Q: What does GLLB-SC give for monoclinic beryllium diphosphide (P2_1/c) (-0.5% equibiaxial strain in (010))?
A: The harmonic mean of the directional hole effective masses is 0.441 m0.

Task: estimate the GW (G0W0@HSE06) result for LaCuOTe (P4/nmm).
Answer: computed lowest direct band-gap energy E_dir 2.461 eV
When LaCuOTe (P4/nmm) is measured, the band gap is 2.4 eV (powder, optical measurement).

Task: estimate the PBEsol result for BaSrW2O8 (I-4) (remark: doubtful).
Answer: average electron effective mass 1.94 m0

Q: What does HSE06 give for Sc2TeS (R-3m)?
A: The computed electronic band gap is 0.00 eV.

Q: What does LDA give for orthorhombic MnIrNiAl (Pmmm)?
A: The mean atomic volume is 12.4 A^3/atom.

Q: What does r2SCAN+D3(BJ) give for triclinic C11H13ClN2O (P-1) (ε_[100] = +1%, uniaxial)?
A: The mean atomic volume is 9.5 A^3/atom.
Experiment gives unstrained C11H13ClN2O (P-1) a volume of 9.93 Å³/atom (296 K, diffraction).

Q: What does PBEsol give for trigonal RbKPb2Sb2 (P3m1) (remark: without LO-TO splitting)?
A: The highest optical phonon frequency at Γ is 146 1/cm.

Task: estimate the PBEsol result for tetragonal MnCu3Al2 (P4/mmm) (remark: not the ground state; doubtful).
Answer: magnetocrystalline anisotropy energy E_MCA (positive favors an easy axis) -0.002 meV/atom and uniaxial magnetocrystalline anisotropy constant Ku (positive for easy axis) -0.026 MJ/m³

Task: estimate the HSEsol result for monoclinic Ni2Fe2Co2Pd (Pm) (Pm ordering, 46% unlike pairs).
Answer: magnetic moment per atom 1.74 μB/atom

Q: What does PBEsol give for Hg2Be2SeTe3 (P3m1)?
A: The mean atomic volume is 26.7 A^3/atom.

Task: estimate the r2SCAN+D3(BJ) result for orthorhombic InAu2Sb3 (Imm2).
Answer: DOS within ~0.2 eV of EF 0.430 states/eV per atom

Task: estimate the rMGGAC result for trigonal Pb2W2S3Se5 (P3m1).
Answer: DOS within ~0.4 eV of EF 0.420 states/eV per atom

Q: What does HSE12s give for monoclinic Au4Ag2Cd3 (C2/m) (-2.4% equibiaxial strain in (010))?
A: The DOS within ~0.2 eV of EF is 0.274 states/eV per atom.

Q: What does r2SCAN give for triclinic C14H12F12I2N2 (P-1) (at 6 GPa) (remark: doubtful)?
A: The harmonic mean of the directional hole effective masses is 3.030 m0.

Task: estimate the r2SCAN result for GaAl4BP6 (Cm) (+2% uniaxial strain along [010]).
Answer: computed electronic band gap 1.31 eV

Task: estimate the MACE-MPA-0 (machine-learned potential) result for orthorhombic Mn6B2Si (Immm) (remark: without LO-TO splitting).
Answer: highest optical phonon frequency at Γ 693 1/cm

Q: What does PET-OMat-S (machine-learned potential) give for NaGaAs (C2/m)?
A: The G_Hill is 14.20 GPa, the polycrystalline Young's modulus (Hill) is 36.98 GPa, the Poisson's ratio (Hill) is 0.303, the longitudinal sound speed in the polycrystalline material is 3.604 km/s, the transverse elastic wave velocity in the polycrystal is 1.917 km/s and the θD from elastic constants is 221.0 K.

Q: What does PBEsol give for hexagonal RbTiBr3 (P6_3/mmc) (-2.4% biaxial (11-20) strain at constant perpendicular cell length) (remark: doubtful)?
A: The spin polarization near EF is 71.60 %.

Task: estimate the HSE06 result for chalcopyrite cadmium germanium diarsenide (I-42d).
Answer: computed lowest direct band-gap energy E_dir 0.477 eV
Experiment gives it a band gap of 0.53 eV (chalcopyrite, 298 K).

Task: estimate the WC result for SrBiCuS2Se (Cmcm) (remark: doubtful).
Answer: harmonic mean of the directional hole effective masses 2.229 m0

Task: estimate the AM05 result for trigonal CoNi2Cu2 (P-3m1).
Answer: DOS within ~0.2 eV of EF 0.979 states/eV per atom, spin polarization near EF -63.60 % and maximum local spin moment 1.643 μB

Q: What does r2SCAN give for Pb2CdO3 (I4/mmm)?
A: The formation enthalpy is -1.16 eV atom⁻¹.

Q: What does PET-MAD-S 1.6 (machine-learned potential) give for hexagonal Hf5Al (P-62m)?
A: The G_Hill is 58.71 GPa, the polycrystalline Young's modulus (Hill) is 145.1 GPa, the single-crystal elastic constant C11 is 161.6 GPa, the single-crystal elastic constant C12 is 54.04 GPa, the single-crystal elastic constant C13 is 49.30 GPa and the single-crystal elastic constant C33 is 198.3 GPa.

Q: What does SCAN give for cubic CuAg3 (Pm-3m)?
A: The ⟨vF⟩ is 10.36 10⁵ m/s.

Task: estimate the r2SCAN result for tetragonal iron(III) antimonate (I4_1md).
Answer: mean atomic volume 11.0 A^3/atom

Task: estimate the r2SCAN+D3(BJ) result for Ga3Se2S (P3m1) (-1.5% biaxial strain in the (0001) plane).
Answer: average electron effective mass 0.54 m0

Q: What does HSE06+D3 give for N (P21) (at 3 GPa)?
A: The mean atomic volume is 15.7 A^3/atom.

Task: estimate the HSE06+BSE result for orthorhombic butter of antimony (Ama2).
Answer: exciton binding energy (lowest direct state) 0.671 eV, spectral position of the lowest-energy bright exciton 3.362 eV and refractive index at 589 nm including excitonic effects 2.278

Q: What does PBEsol give for rhombohedral Na2InBiI6 (R3) (+1% equibiaxial strain in (0001))?
A: The harmonic mean of the directional hole effective masses is 0.388 m0, the E(ε) − E(0) is 0.307 meV/atom and the average in-plane normal stress (+ tensile, − compressive) is 0.141 GPa.

Q: What does rSCAN give for monoclinic In3GaAl4SbAs7 (Pm) (+3.6% equibiaxial strain in (100))?
A: The computed lowest direct band-gap energy E_dir is 0.359 eV.

Task: estimate the PBEsol result for cubic LiScNiSi (F-43m) (remark: without LO-TO splitting).
Answer: highest optical phonon frequency at Γ 460 1/cm

Q: What does SevenNet-0 (machine-learned potential) give for rhombohedral W4V3 (R-3m)?
A: The mean atomic volume is 15.1 A^3/atom.